1. Cd3HgS3Se (Pm), uniaxial [001] strain of +3%: SevenNet-l3i5 (machine-learned potential) strain energy per atom 3.288 meV per atom, uniaxial normal stress (compression negative) 1.318 GPa
2. WTaGeSi3 (P4mm): PBEsol volume 14.3 Å3/atom
3. Hf3Co3Ni (R-3): PBE largest local magnetic moment (spin contribution) 0.290 μB
4. Sr2ZrTiO6 (P4/mmm): r2SCAN+rVV10 theoretical bandgap 2.14 eV
5. Ga3NAs2 (P3m1), uniaxial [0001] strain of -0.5%: PBE theoretical bandgap 0.00 eV
6. InAlO3 (R-3c), using the YAlO3 cell parameters: PBEsol hole effective mass (harmonic mean over directions) 0.698 m_0
7. KCuTiN2 (P-4m2), +1% equibiaxial strain in (001), other strain components zero: LDA (remark: without LO-TO splitting) ω_max(Γ) 547 cm^-1
8. 18H-SiC (P3m1), -1% biaxial strain in the (11-20) plane: PET-MAD-S 1.6 (machine-learned potential) volume 10.2 Å3/atom; vs observed: unstrained SiC (R3m): volume 10.35 Å³/atom (diffraction)
9. Hg4Zn2Se3Te3 (Pm), +2% (100) biaxial strain: PBEsol a 7.394 angstrom, b 4.444 angstrom, lattice constant c 10.93 angstrom, calculated density 7.178 g cm⁻³, average nearest-neighbor distance 2.622 angstrom, shortest Zn–X distance (X in the first shell) 2.477 angstrom
10. Ruddlesden-Popper Ba2PbO4 (I4/mmm): PBE volume 18.3 Å3/atom; vs observed: volume 17.53 Å³/atom (diffraction)
11. CrFeRh2 (I4/mmm): SevenNet-0 (machine-learned potential) bulk modulus K 185 GPa
12. GeTa2C2Sn (P3m1): PW91 density of states N(E) averaged over approximately E_F ± 0.2 eV 0.525 states/eV per atom
13. chalcopyrite AgAlSe2 (I-42d), +3% biaxial strain in the (110) plane, other dimensions held: PBE+D3(BJ) strain energy per atom 16.59 meV per atom, average in-plane stress (tensile positive) 3.390 GPa
14. CdIn2S4 (Fd-3m): LDA CBM effective mass 0.10 m_0; vs observed: electron mass 0.18 m_e
15. wolframite NiWO4: PBE+U enthalpy of formation -1.93 eV per atom; vs observed: formation enthalpy -1128.4 kJ/mol (298 K)
16. InGaAlSb3 (P3m1): r2SCAN enthalpy of formation -0.22 eV per atom
17. Mg5CdO6 (P2/m): PBE enthalpy of formation -2.39 eV per atom
18. ZrSSe (C2/m), using the SnSSe cell parameters: PET-MAD-S 1.6+D3(BJ) (machine-learned potential) lowest ω_opt(Γ) (< 0 if imaginary) 58.75 cm^-1
19. TaSiC2 (P6_3mc): LDA volume 12.0 Å3/atom
20. InGa4AlN6 (Cm), -1% biaxial strain in the (010) plane: PET-OMat-S (machine-learned potential) strain energy per atom 2.508 meV per atom, average in-plane stress (tensile positive) -3.374 GPa
21. SnPbTi2O6 (P4mm): PBE elastic tensor component C13 41.66 GPa, elastic tensor component C33 46.38 GPa, elastic tensor component C44 26.67 GPa, polycrystalline Poisson's ratio ν (Hill average) 0.257, polycrystalline longitudinal sound velocity 4.239 km s⁻¹, polycrystalline transverse sound velocity 2.424 km s⁻¹
22. AlCu (R-3m): LAK density of states N(E) averaged over approximately E_F ± 0.2 eV 0.317 states/eV per atom, average Fermi velocity 8.778 10⁵ m/s
23. In2TeP (R-3m): SevenNet-0 (machine-learned potential) enthalpy of formation -0.15 eV per atom
24. RuSi (F-43m): r2SCAN volume 18.5 Å3/atom
25. ZrTiO4 (Cmmm): PBE a 6.708 angstrom, b 6.779 angstrom, lattice constant c 3.133 angstrom, calculated density 4.734 g cm⁻³, average nearest-neighbor distance 2.006 angstrom; vs observed: ZrTiO4 (orthorhombic, Pbcn): density 5.15 g/cm³ (theoretical density from unit cell)
26. SnSiC2 (P6_3mc), -2.4% (0001) biaxial strain: PBE strain energy per atom 20.07 meV per atom, average in-plane stress (tensile positive) -10.40 GPa
27. β-Y2Si2O7 (C2/m): AM05 theoretical direct gap E_g,dir 4.965 eV
28. CdSiO3 (Imm2): PBEsol enthalpy of formation -2.00 eV per atom; vs observed: CdSiO3 (phase not stated): formation enthalpy -1189 kJ/mol (298 K)
29. M-type YTaO4: LDA (remark: doubtful: it includes the strain energy of another functional's geometry) enthalpy of formation -3.63 eV per atom; vs observed: formation enthalpy -2067 kJ/mol (powder, 298 K, oxide melt solution calorimetry)
30. beta-quartz GeO2 (P6_222), at 12 GPa: optB88-vdW CBM effective mass 0.41 m_0
31. Sr2HfZrO6 (Pmm2): PBEsol CBM effective mass 0.57 m_0
32. SnGe7Si2 (R3m): optB88-vdW density of states N(E) averaged over approximately E_F ± 0.2 eV 0.045 states/eV per atom